Calculations on TiTaSiGe [Pmmm] with PBE yield an electronic density of states near the Fermi level (within about 0.2 eV) of 0.490 states/eV per atom.
Calculations on Li3SeS2 [P4/mmm] (at a pressure of 20 GPa) with PW91 yield an electronic density of states near the Fermi level (within about 0.2 eV) of 0.233 states/eV per atom.
Calculations on W2GeSi3 [Amm2] with PW91 (remark: doubtful) yield an electronic density of states near the Fermi level (within about 0.2 eV) of 0.127 states/eV per atom.
With r2SCAN, we obtain for ThPb3 [Pm-3m] (remark: doubtful) an electronic density of states near the Fermi level (within about 0.2 eV) of 0.790 states/eV per atom and a ⟨vF⟩ of 5.767 10⁵ m/s.
With PBE, we obtain for RuCu [Pm-3m] an electronic density of states near the Fermi level (within about 0.2 eV) of 1.190 states/eV per atom and a ⟨vF⟩ of 3.914 10⁵ m/s.
Calculations on RuAl5 [Amm2] with AM05 yield an electronic density of states near the Fermi level (within about 0.2 eV) of 0.377 states/eV per atom.
With PW91, we obtain for WRuO4 [Cmmm] (+2.4% biaxial strain in the (001) plane) an electronic density of states near the Fermi level (within about 0.2 eV) of 0.451 states/eV per atom.
With WC, we obtain for purple plague [Fm-3m] (using the AuGa2 cell parameters) an electronic density of states near the Fermi level (within about 0.2 eV) of 0.319 states/eV per atom and a ⟨vF⟩ of 10.87 10⁵ m/s.
Calculations on TiSSe [P-6m2] with GFN1-xTB (tight binding) (remark: doubtful: it relaxed to a cell whose proportions differ from the given one's by over 8%) yield an electronic density of states near the Fermi level (within about 0.2 eV) of 0.587 states/eV per atom.
Calculations on cubic perovskite SrNbO3 [Pm-3m] with LAK yield an electronic density of states near the Fermi level (within about 0.2 eV) of 0.240 states/eV per atom.
With r2SCAN+SOC, we obtain for B2 AlCo [Pm-3m] an electronic density of states near the Fermi level (within about 0.2 eV) of 0.357 states/eV per atom.
Calculations on TaNbN2 [P3m1] with PBE yield an electronic density of states near the Fermi level (within about 0.2 eV) of 0.249 states/eV per atom and a ⟨vF⟩ of 3.344 10⁵ m/s.
With PBE, we obtain for AuAlSe2 [P3m1] an electronic density of states near the Fermi level (within about 0.2 eV) of 0.159 states/eV per atom.
With PBE, we obtain for L12-ordered CuAu3 (remark: doubtful) an electronic density of states near the Fermi level (within about 0.2 eV) of 0.267 states/eV per atom.
Calculations on Mg5In [R32] with r2SCAN yield an electronic density of states near the Fermi level (within about 0.2 eV) of 0.382 states/eV per atom.
With PBE, we obtain for Cu2NiSn [Pm] (+4.5% shear strain between [001] and [010]) an electronic density of states near the Fermi level (within about 0.2 eV) of 0.428 states/eV per atom.
Calculations on TiNbN2 [P4/mmm] (under uniaxial strain of -1% in the [100] direction) with rVV10 yield an electronic density of states near the Fermi level (within about 0.2 eV) of 0.498 states/eV per atom, a ⟨vF⟩ of 7.366 10⁵ m/s and a uniaxial stress (tension positive) of -2.817 GPa.
With r2SCAN, we obtain for Pd2GeSi [Pmc2_1] an electronic density of states near the Fermi level (within about 0.2 eV) of 0.238 states/eV per atom.
With PW91, we obtain for diamond-cubic Ge [Fd-3m] an electronic density of states near the Fermi level (within about 0.2 eV) of 0.016 states/eV per atom.
Calculations on FeCoPtNi [Pmmm] (at a pressure of 4.5 GPa) with WC yield an electronic density of states near the Fermi level (within about 0.2 eV) of 0.697 states/eV per atom, a spin polarisation near the Fermi level of -47.58 % and a maximum spin magnetic moment on a single atom of 2.824 Bohr magnetons.
With PBE, we obtain for A15 Nb3Sb (+2% [110] uniaxial strain, lateral dimensions fixed) (remark: doubtful) an electronic density of states near the Fermi level (within about 0.2 eV) of 0.503 states/eV per atom.
With MS2, we obtain for NaDyS2 [R-3m] an electronic density of states near the Fermi level (within about 0.2 eV) of 0.666 states/eV per atom, a ⟨vF⟩ of 0.867 10⁵ m/s, a spin polarisation near the Fermi level of -83.41 % and a maximum spin magnetic moment on a single atom of 4.715 Bohr magnetons.
With RPBE, we obtain for CoPd2Si6 [P-3m1] an electronic density of states near the Fermi level (within about 0.2 eV) of 0.200 states/eV per atom.
Calculations on MnVO4 [Cmmm] with r2SCAN yield an electronic density of states near the Fermi level (within about 0.2 eV) of 0.233 states/eV per atom, a spin polarisation near the Fermi level of 99.99 % and a maximum spin magnetic moment on a single atom of 2.709 Bohr magnetons.
Calculations on CaBi2Pb [P4/mmm] (+1% [100] uniaxial strain, lateral dimensions fixed) with PBEsol yield an electronic density of states near the Fermi level (within about 0.2 eV) of 0.596 states/eV per atom, a ⟨vF⟩ of 6.811 10⁵ m/s, an energy relative to the unstrained structure of 0.480 meV atom⁻¹ and a uniaxial stress (tension positive) of 0.498 GPa.
Calculations on AgCu2Al [F-43m] (at a pressure of 1.5 GPa) with WC yield an electronic density of states near the Fermi level (within about 0.2 eV) of 0.259 states/eV per atom and a ⟨vF⟩ of 12.66 10⁵ m/s.
With PBEsol, we obtain for rock-salt AlP [Fm-3m] an electronic density of states near the Fermi level (within about 0.2 eV) of 0.333 states/eV per atom, a ⟨vF⟩ of 6.648 10⁵ m/s and a relative energy vs. the sphalerite-type polymorph of 212.3 meV atom⁻¹.
With PBE, we obtain for Mo2Ru2CN3 [P3m1] (at a pressure of 12 GPa) an electronic density of states near the Fermi level (within about 0.2 eV) of 0.827 states/eV per atom.
Calculations on HfZrN2 [P-3m1] (-1.5% uniaxial strain along [11-20]) with LDA yield an electronic density of states near the Fermi level (within about 0.2 eV) of 0.279 states/eV per atom, an energy relative to the unstrained structure of 4.136 meV atom⁻¹ and a uniaxial stress (tension positive) of -7.516 GPa.
Calculations on SnAl2 [P-3m1] (using the GaAl2 cell parameters) with SCAN yield an electronic density of states near the Fermi level (within about 0.2 eV) of 0.397 states/eV per atom.
As measured, ZrN (Fm-3m) has a shear modulus of 157 GPa (cubic rocksalt), a Young's modulus of 500 GPa (cubic), a C11 of 471 GPa (295 K, neutron scattering) and a C12 of 88 GPa (rock salt). With r2SCAN, we obtain for cubic zirconium nitride an electronic density of states near the Fermi level (within about 0.2 eV) of 0.327 states/eV per atom, a ⟨vF⟩ of 10.39 10⁵ m/s, a GH of 157.6 GPa, a Hill Young's modulus EH of 394.4 GPa, a C11 of 562.3 GPa and a C12 of 115.6 GPa.
Calculations on Hf2Ag [I4/mmm] ((001) biaxial strain, ε = -1.5%) with PBEsol yield an electronic density of states near the Fermi level (within about 0.2 eV) of 0.457 states/eV per atom, a ⟨vF⟩ of 4.683 10⁵ m/s, an energy relative to the unstrained structure of 3.858 meV atom⁻¹ and a mean biaxial stress (tension positive) of -2.078 GPa.